Calculations on CuAlSiSe4 in I-4, no. 82 with HSE yield a calculated energy gap of 2.14 eV. Calculations on Pb2CoWO6 in C2/m, no. 12 with r²SCAN+U yield a total magnetic moment per atom of 0.00 μB per atom. Calculations on Na2CrF4 in P2_1/c, no. 14 with r²SCAN+U fit to orders yield a magnon bandwidth from energy mapping of 4 meV, a Weiss temperature θ from a fit to spin-configuration energies of 16 K and a spin-wave stiffness constant from a fit to the energies of magnetic configurations of 4 meV Å². When it is measured, the Curie-Weiss temperature is 0 K. With r²SCAN, we obtain for NbH in Cccm, no. 66 a total magnetic moment per atom of 0.00 μB per atom. Calculations on RbBaVS4 in P2_1/m, no. 11 with GGA-PBE yield an average volume per atom of 31.0 Å^3/atom. Calculations on CaSn(BO3)2 in R-3, no. 148 with TASK yield a calculated energy gap of 5.81 eV. With r²SCAN+U, we obtain for RbMnCl4 in Cm, no. 8 a total magnetic moment per atom of 0.67 μB per atom. Calculations on LiDyO2 in P2_1/c, no. 14 with HSE (remark: 4f levels left out) yield a calculated energy gap of 5.59 eV. Calculations on PbVF7 in Pm, no. 6 with r²SCAN+U, of the electrons alone yield a refractive index n of 1.813 and an optical birefringence of 0.049. Calculations on CuZn2GaTe4 in I-42m, no. 121 with r²SCAN yield an average volume per atom of 27.9 Å^3/atom. Calculations on Li5Mn4N6 in Cm with r²SCAN yield a highest magnetic moment on any atom of 3.16 μ_B, a saturation magnetisation μ_0M_s of 0.00 T and an energy of the lowest non-ferromagnetic order relative to the ferromagnetic state of -114 meV per magnetic atom. Calculations on Ni2VSe4 in Cm, no. 8 with r²SCAN yield a formation energy of -0.54 eV per atom. With PBE against the same structure, we obtain for CaBe2N2 in P-3m1, no. 164 (compare: structure) an E_PBE − E_PBE(lower structure in the trial's report) of 86 meV per atom. With r²SCAN, we obtain for sulvanite-type Cu3TaS4 in P-43m a bulk modulus K of 42 GPa. Calculations on BaRh2P4 in I4/mmm with r²SCAN yield a density of 5.85 g/cm³, a formation energy ΔEcp relative to the most competing phases of 52 meV per atom, a cohesive energy per atom of 4.66 eV per atom and an electronic DOS g(EF) of 0.45 per eV per atom. With r²SCAN, we obtain for Heusler Fe2CrSi a highest magnetic moment on any atom of 1.98 μ_B, a saturation magnetisation μ_0M_s of 0.00 T and an energy of the lowest non-ferromagnetic order relative to the ferromagnetic state of -21 meV per magnetic atom. When it is measured, the saturation moment per atom is 0.5125 μB (polycrystal, 5 K, saturation magnetisation). With GGA-PBEsol, we obtain for Ra3Ba2Zr3O11 in P4/mmm, no. 123 a formation energy of -3.17 eV per atom. With r²SCAN, we obtain for YNiPt2 in R-3m a highest magnetic moment on any atom of 0.57 μ_B, a saturation magnetisation μ_0M_s of 0.10 T, an unsigned degree of spin polarisation at EF of 10 % and an energy of the lowest non-ferromagnetic order relative to the ferromagnetic state of 21 meV per magnetic atom. Calculations on LuF3 in Cmcm with r²SCANh yield a formation energy of -4.41 eV per atom. In experiments on LuF3 (orthorhombic, Pnma), the formation enthalpy is -1680 kJ/mol (298 K). With r²SCAN+rVV10, we obtain for TlBr in F-43m, no. 216 a density of 4.76 g/cm³, a formation energy ΔEcp relative to the most competing phases of 221 meV per atom and a cohesive energy per atom of 2.65 eV per atom. In the lab, TlBr (CsCl type, Pm-3m) shows a density of 7.453 g/cm³ (powder, 301 K, X-ray diffraction). In the lab, TlBr (Pm-3m) shows a cohesive energy of 2.4 eV per atom. Calculations on sulvanite Cu3VS4 with HSE yield a calculated minimum direct energy gap of 2.38 eV. Calculations on V2IrB6 in P-6m2, no. 187 with GGA-PBE yield a total magnetic moment per atom of 0.00 μB per atom. With r²SCAN, we obtain for rock-salt SnP in Fm-3m an average volume per atom of 21.4 Å^3/atom. Calculations on La2NiPtO6 in R-3, no. 148 with r²SCAN+U yield a density of 8.42 g/cm³ and a formation energy ΔEcp relative to the most competing phases of -44 meV per atom.